Crystal, Space group, Case, Functional, Remark, Result, measured
IrRh3Pt12, Imm2, -, r2SCAN, -, density 18.25 g/cm³; mean distance to the nearest neighbour 2.568 Å; lattice constant a 4.326 Å; lattice constant b 15.97 Å; lattice constant c 7.487 Å; mean distance from the Pt site to its first shell of neighbours 2.772 Å, -
IrNiCu3Al5, "P4mm, tetragonal", -, MACE-MPA-0 (machine-learned potential), -, lowest optical phonon at the zone centre (negative if imaginary) 64.98 cm⁻¹, -
Ta4Os2NiPdSn4, "I-4, tetragonal", (001) plane strained biaxially by -1.5%, HSE06, -, lattice constant a 6.047 Å; lattice constant c 12.45 Å; density 12.73 g/cm³; mean distance to the nearest neighbour 2.599 Å; shortest distance from Pd to its first shell of neighbours 2.653 Å; longest distance from Pd to its first shell of neighbours 2.690 Å, -
NbPt2, Fd-3m, -, revTPSS, -, density of states within about 0.2 eV of the Fermi level 1.145 states/eV per atom, -
Sr2Ca2MgCdP4, "Cm, monoclinic", -, MACE-MPA-0+D3(BJ) (machine-learned potential), -, volume 24 Å³/atom, -
Y2ZrO2, I4/mmm, -, r2SCAN, -, lowest optical phonon at the zone centre (negative if imaginary) 71.60 cm⁻¹, -
TiMo2Si3C6, "P3m1, trigonal", -, PBEsol, "doubtful: the average over energy may be far from the value at the Fermi level itself, and can even change the other way", density of states within about 0.4 eV of the Fermi level 0.397 states/eV per atom, -
NbRu4Al3, "Cmmm, orthorhombic", (100) plane strained biaxially by +0.8%, HSE06, -, "density of states within about 0.2 eV of the Fermi level 0.251 states/eV per atom; energy relative to the unstrained cell 2.751 meV/atom; mean in-plane stress, positive in tension 3.899 GPa", -
H5PCl2, "Imm2, orthorhombic", -, HSE06+D3(BJ), -, volume 18 Å³/atom, -
CaSc2O4, Pnma, +1.8% shear strain between [100] and [010], MN12-SX, -, theoretical band gap 5.5 eV, -
aluminum tetraoxycarbide (Al4CO4), "Cmc2_1, orthorhombic", (001) plane strained biaxially by +2%, PET-OMat-S (machine-learned potential), -, "energy relative to the unstrained cell 7.179 meV/atom; mean in-plane stress, positive in tension 4.465 GPa", -
Ti4CoAg3, P4/mmm, -, HSE12, -, volume 16 Å³/atom, -
Mg2HgCdSe4, P3m1, -, PBEsol, -, elastic constant C13 35.49 GPa; elastic constant C33 74.90 GPa; elastic constant C44 12.13 GPa; Poisson's ratio (Hill average) 0.369; longitudinal speed of sound in a polycrystal 3.643 km/s; transverse speed of sound in a polycrystal 1.658 km/s, -
Mn2FePd9, P-3m1, on the lattice of Mn2FeNi9, r2SCAN+rVV10, -, magnetic moment 1.1 μB/atom, -
LaCuN3, "R-3m, rhombohedral", -, r2SCAN, -, volume 12 Å³/atom, -
lead metavanadate (PbV2O6), "P-31m, trigonal", -, HSE06, -, formation energy -2.1 eV/atom, "PbV2O6 (Pnma): formation enthalpy = -1842 kJ/mol, or -2.121 eV/atom (room-temperature solution calorimetry)"